Computed values

F9 Ga1 Mn1 Sr2 in P21 by PBE+U -> magnetic moment 0.39 μ_B/atom
rhombohedral FeF3 in R-3c by GGA-PBE (remark: not the ground state) -> magnetic moment 1.25 μ_B/atom
Al1 Bi2 Fe1 O6 in Amm2 by r²SCAN (remark: not the ground state) -> magnetic moment 0.47 μ_B/atom
Mn6InGaC2 in Fm-3m, spins ferromagnetic by GGA-PBEsol -> magnetic moment 0.81 μ_B/atom
Ca1 Mn2 Sb2 in P-3m1, -2.4% biaxial strain in the (0001) plane, other dimensions held by r²SCAN -> magnetic moment 0.00 μ_B/atom
Li1 Ni1 O4 V1 in Cmcm, +5.4% shear strain between [010] and [100] by PBE+U -> magnetic moment 0.29 μ_B/atom
calcite-type VBO3 in R-3c, spins alternating (0001) planes by GGA-PBE -> magnetic moment 0.00 μ_B/atom; vs experiment: VBO3 (R-3c): saturation moment per atom 0.362 μB (single crystal, static magnetisation)
MnTiO3-II, +3% biaxial strain in the (0001) plane by LDA -> magnetic moment 0.00 μ_B/atom
Ag1 Ni1 in P4/mmm by LDA -> magnetic moment 0.12 μ_B/atom
Se2 V1, sheet by GGA-PBEsol -> magnetic moment 0.33 μ_B/atom
Co1 Mn1 Ni5 Os1 in Pmm2 by GGA-PBEsol -> magnetic moment 0.76 μ_B/atom
Ag1 Co1 Cu1 Sn1 in F-43m by LDA -> magnetic moment 0.00 μ_B/atom
Fe2Ge3Si in Fmm2, +4.5% shear strain between [001] and [010] by GGA-PBE -> magnetic moment 0.00 μ_B/atom
Mn1 Se2 in Pa-3 by GGA-PBE -> magnetic moment 0.35 μ_B/atom; vs experiment: Mn1 Se2 (P-3m1): saturation moment per atom 1.3 μB (monolayer, film, approximate, MBE-grown on GaSe-seeded GaAs)
F12 Ni3 Rb2 Zr1 in R-3m by PBE+U -> magnetic moment 0.11 μ_B/atom
Bi3 Ca2 Co10 in R3m by GGA-PBE -> magnetic moment 1.09 μ_B/atom
Cr2VTe4 in C2/m by LDA -> magnetic moment 1.07 μ_B/atom
Ni2 Pd1 Sn1 in Fm-3m, on the lattice of Ni2CuSn by GGA-PBEsol -> magnetic moment 0.00 μ_B/atom
Fe3 Mn1 in C2/m, at 2 GPa by GGA-PBE (remark: doubtful) -> magnetic moment 0.76 μ_B/atom
ZrVN2 in P4/mmm, on the lattice of ZrNbN2 by LDA (remark: doubtful) -> magnetic moment 0.14 μ_B/atom
Sr2ZrVO6 in P4/mmm, +4.5% biaxial strain in the (001) plane by GGA-PBE -> magnetic moment 0.10 μ_B/atom
Ba1 O5 Sr2 V1 in I4/mcm by PBE+U -> magnetic moment 0.00 μ_B/atom
Co1 Cr1 Cu2 O4 in C2/m by r²SCAN -> magnetic moment 0.86 μ_B/atom
Ba2 Ce1 Cr1 S6 in P4/mmm by GGA-PBEsol -> magnetic moment 0.27 μ_B/atom
Mo1 S8 Sn3 in R-3m, -2.4% biaxial strain in the (11-20) plane by GGA-PBE -> magnetic moment 0.16 μ_B/atom
Cr1 K1 O3 Y1 in Imm2 by HSE (remark: not the ground state) -> magnetic moment 0.67 μ_B/atom
Ga2 Ni1 S4 in C2/m, +1.5% uniaxial strain along [010] by TPSS -> magnetic moment 0.00 μ_B/atom
B2 Co1 Ni2 Pt1 in Fmm2 by GGA-PBE -> magnetic moment 0.15 μ_B/atom
Fe1 Ru1 Ta2 in P4/mmm by r²SCAN -> magnetic moment 0.38 μ_B/atom
Fe3Pt2Co3 in P-4m2, +1% biaxial strain in the (001) plane by GGA-PBE -> magnetic moment 1.77 μ_B/atom
Cr1 N2 Na1 in I-42d, +0.8% biaxial strain in the (001) plane by GGA-PBE -> magnetic moment 0.24 μ_B/atom
Co1 Rh1 Ru2 in Pmm2 by r²SCAN -> magnetic moment 0.00 μ_B/atom